Computed values

Crystal & Symmetry & Method & Volume per atom [Å3/atom] & experiment \\
\hline
Bi4P & I4/mmm & DFT (PBE) & 29 & - \\
HfO2 & P42/nmc & AM05 & 11 & HfO2 (P21/c): volume = 11.53 Å³/atom (diffraction) \\
1T-HfS2 & P-3m1 & PBE+D3(BJ) & 22 & - \\
Ag2PbHfO4 & P-3m1 & r2SCAN meta-GGA & 16 & - \\